Calculated properties

With BLYP, we obtain for filled skutterudite CeRu₄P₁₂ a site-resolved spin magnetic moment of Ce of 0.32 μB. With r2SCANh, we obtain for CeNi2Al3 [P6/mmm] a site-resolved spin magnetic moment of Ce of 0.93 μB. Calculations on CePt2 [Fd-3m] with r2SCAN yield a site-resolved spin magnetic moment of Ce of 1.01 μB. Calculations on filled skutterudite CeOs₄P₁₂ with revPBE yield a site-resolved spin magnetic moment of Ce of 0.00 μB. Calculations on CeRhIn₅ [P4/mmm, No. 123] with MS2 yield a site-resolved spin magnetic moment of Ce of 0.95 μB. Measurements on it find an ordered moment of 0.59 μB (tetragonal HoCoGa5-type, single crystal, for Ce, neutron diffraction refinement). Calculations on CeNiC₂ [Amm2, No. 38] with r2SCAN yield a site-resolved spin magnetic moment of Ce of 0.76 μB. Measurements on CeNiC2 (Amm2) find an ordered moment of 0.25 μB (orthorhombic CeNiC2 type, for Ce, neutron diffraction). Calculations on CeS [Fm-3m] with revPBE yield a site-resolved spin magnetic moment of Ce of 0.62 μB. In experiments on CeS (Fm-3m), the ordered moment is 0.57 μB (cubic, for Ce, 4.2 K). With revPBE+D3, we obtain for monazite CePO₄ a site-resolved spin magnetic moment of Ce of 0.94 μB. With revTPSS, we obtain for filled skutterudite CeFe₄P₁₂ [Im3̄, No. 204] a site-resolved spin magnetic moment of Ce of 0.00 μB. With PBEsol, we obtain for CePt [Cmcm, No. 63] a site-resolved spin magnetic moment of Ce of 0.35 μB. Calculations on CeSn₃ [Pm3̄m, No. 221] with revPBE yield a site-resolved spin magnetic moment of Ce of 0.76 μB. Calculations on CeCo₃B₂ [P6/mmm, No. 191] with B3LYP yield a site-resolved spin magnetic moment of Ce of 0.96 μB and a site-resolved spin magnetic moment of Co of 1.17 μB. With optB86b-vdW, we obtain for CeMoO4Cl [Pc] a site-resolved spin magnetic moment of Ce of 0.68 μB and a site-resolved spin magnetic moment of Mo of 0.06 μB. With vdW-DF3-opt2, we obtain for CeRhAs [Pnma, No. 62] a site-resolved spin magnetic moment of Ce of 0.00 μB. Calculations on hexagonal Ce₂O₃ with PBEsol yield a site-resolved spin magnetic moment of Ce of 0.78 μB. Calculations on CeAl2 [Fd-3m] with rVV10 yield a site-resolved spin magnetic moment of Ce of 0.74 μB. When it is measured, the ordered moment is 0.8 μB (for Ce, approximate amplitude of sinusoidally modulated moment (spin density wave)). With r2SCAN, we obtain for CeIr2 [Fd-3m] a site-resolved spin magnetic moment of Ce of 0.36 μB. With vdW-DF2, we obtain for hexagonal Ce₃Al a site-resolved spin magnetic moment of Ce of 0.97 μB. With vdW-DF2, we obtain for CeB4 [P4/mbm] a site-resolved spin magnetic moment of Ce of 0.38 μB. With r2SCAN+D3, we obtain for CsCeCdSe₃ [Cmcm, No. 63] a site-resolved spin magnetic moment of Ce of 1.02 μB. Calculations on CeIn3 [Pm-3m] with r2SCANh yield a site-resolved spin magnetic moment of Ce of 1.02 μB. As measured, CeIn3 (Pm-3m) has an ordered moment of 0.65 μB (AuCu3 type, for Ce). With RPBE, we obtain for CeTe₃ [Cmcm, No. 63] (remark: it relaxed far from the starting structure) a site-resolved spin magnetic moment of Ce of 0.75 μB. With rev-vdW-DF2, we obtain for Ce3Ga3Ge2O10S3 [P-62c] a site-resolved spin magnetic moment of Ce of 0.92 μB. With optB88-vdW, we obtain for CeRu₂Si₂ [I4/mmm, No. 139] a site-resolved spin magnetic moment of Ce of 0.00 μB. Calculations on rock-salt CeN with revTPSS yield a site-resolved spin magnetic moment of Ce of 0.25 μB.